Crystal  Symmetry  System  Method  Remark  Result  experiment
ordered ZnSe<sub>0.8</sub>Te<sub>0.2</sub>  I-4m2  +1.5% shear strain between [110] and [001]  DFT-r2SCAN  -  electron effective mass 0.12 m_e  -
Co3O4  Fd-3m  +4.5% biaxial strain in the (001) plane  DFT-PBE  doubtful  volume per atom 9 Å^3/atom  unstrained Co3O4 (Fd-3m): volume 9.37 Å³/atom (diffraction)
Ga2PAs  P3m1  at 4.5 GPa  GW (G0W0 from PBEsol)  -  calculated band gap E<sub>g</sub> 1.7 eV  Ga2PAs (alloy, F-43m) at ambient pressure: band gap 2.0 eV (300 K)
Ni1 Si1 Ti1  F-43m  +1.6% uniaxial strain along [111], other dimensions held  DFT-PBE  -  min. optical phonon freq. at Γ (imag. as negative) 280.0 cm-1  -
rock-salt HfN  Fm-3m  -  DFT-PBE  -  volume per atom 12 Å^3/atom  volume 11.53 Å³/atom (diffraction)
Ba7 Ca1 O24 Zr8  Pm-3m  -  rigid-ion Morse (force field)  -  min. optical phonon freq. at Γ (imag. as negative) -47.58 cm-1  -
beta-quartz SiO<sub>2</sub>  -  +2% uniaxial strain along [0001]  DFT-r2SCAN  -  a-axis lattice constant 5.020 Å; c 5.655 Å; crystallographic density D<sub>x</sub> 2.425 g/cc; mean NN distance 1.611 Å; shortest O–neighbor distance in the first coordination shell 1.611 Å; largest O–ligand distance in the first coordination shell 1.611 Å  unstrained SiO2 (β-quartz, P6222): a = 5.01, c = 5.446 Å, density 2533 kg/m³ (high-temperature phase)
H5 Mn4  P-42m  -  PET-OMat-S (machine-learned potential)  -  elastic tensor component C<sub>11</sub> 78.51 GPa; elastic tensor component C<sub>12</sub> 86.86 GPa; elastic tensor component C<sub>13</sub> 107.8 GPa; elastic tensor component C<sub>33</sub> 198.6 GPa; elastic tensor component C<sub>44</sub> -8.07 GPa  -
rock-salt ZrN  Fm-3m  -2.4% uniaxial strain along [001], other dimensions held  DFT-PBE  -  min. optical phonon freq. at Γ (imag. as negative) 479.2 cm-1  -
ordered Cd<sub>0.25</sub>Zn<sub>0.75</sub>Te  P3m1  -1.2% biaxial strain in the (0001) plane  CHGNet 0.3.0 (machine-learned potential)  -  volume per atom 31 Å^3/atom  -
TiTaCN  P4/mmm  -  DFT-r2SCAN  -  min. optical phonon freq. at Γ (imag. as negative) 212.4 cm-1  -
Al1 As1 In3 N3  P3m1  -  PET-MAD-S 1.6 (machine-learned potential)  -  volume per atom 17 Å^3/atom  -
ordered AlAs<sub>0.75</sub>Sb<sub>0.25</sub>  Cm  -0.5% biaxial strain in the (010) plane  DFT-PBE  -  direction-averaged hole mass m<sub>h</sub> (harmonic mean) 0.218 m_e; energy relative to the unstrained structure 0.541 meV/atom; mean in-plane stress σ<sub>∥</sub> (positive = tensile) -0.662 GPa  -
Li2NiAlO4  C2/m  +0.75% biaxial strain in the (001) plane  DFT-PBEsol  -  volume per atom 8 Å^3/atom  -
Al5 Ga1 N6  P3m1  -  DFT-r2SCAN  -  E<sub>form</sub> -1.5 eV/atom  -
ordered Sc<sub>0.5</sub>Al<sub>0.5</sub>N  R-3m  -1% biaxial strain in the (11-20) plane  PET-OMat-S (machine-learned potential)  -  volume per atom 10 Å^3/atom  -